First-principles data

Formula, Symmetry, Theory, Remark, Calculated energy band gap [eV], experimental value
BaPb3Dy2Ta2O12, P2_1, hybrid DFT (HSE06), 4f levels left out, 4.55, -
Cs4Sn2Br3Cl9, P4mm, G0W0 with spin-orbit coupling, -, 4.84, -
SmTm9Bi2Pt2Sn7Ge2SiO42, C2/m, DFT (r2SCAN), 4f levels left out, 3.27, -
KTeO3, Fm-3m, hybrid DFT (HSE06), -, 0.54, -
BiSn4PTe4, Pnma, DFT (r2SCAN), -, 0.18, -
ordered GeSe0.5S0.5, Pmc2_1, DFT (r2SCAN), -, 1.26, "GeSe0.5S0.5 (alloy, Pnma): band gap = 1.28 eV (optical absorption)"
Rh2Th2O7, Fd-3m, hybrid DFT (HSE06), -, 2.78, -
CrFe2B12, Pnnm, DFT (r2SCAN), -, 0.00, -
Ba2InUS6, P2_1/c, hybrid DFT (HSE06), -, 2.14, -
SnTa2O6, Pbcn, hybrid DFT (HSE06), -, 3.81, -
Zr2H3Se, P-3m1, DFT-PBEsol, -, 0.00, -
PbGa2Al3TaO11, P6_3mc, hybrid DFT (HSE06), -, 5.14, -
Mg6Be24Se25S5, Pm, r2SCAN+rVV10, -, 1.89, -
LiCr(TeO3)2, P3, r2SCANh, -, 3.96, -
AlCr(BO3)2, C2/m, hybrid DFT (HSE06), -, 4.79, -
sodalite-type Mg4P6N12S, -, hybrid DFT (HSE06), -, 6.38, -
lanthanum oxytelluride, I4/mmm, r2SCAN+rVV10, -, 2.46, -
tricalcium diantimonide, P312, hybrid DFT (HSE06), -, 0.36, -
PbHfCl6, R-3, hybrid DFT (HSE06), -, 4.27, -
RuPS, P2_1/c, r2SCAN+rVV10, -, 1.43, -
NaSbTeO6, P321, r2SCAN+rVV10, -, 2.20, -
Mg2Ga2(CN2)5, P-1, DD-r2SCANH with spin-orbit coupling, -, 5.52, -
monoclinic dysprosium sesquioxide, C2/m, hybrid DFT (HSE06), 4f levels left out, 5.56, Dy2O3 (Ia-3): band gap = 4.9 eV
Mg5Al6O14, P-1, DFT (r2SCAN), -, 5.81, -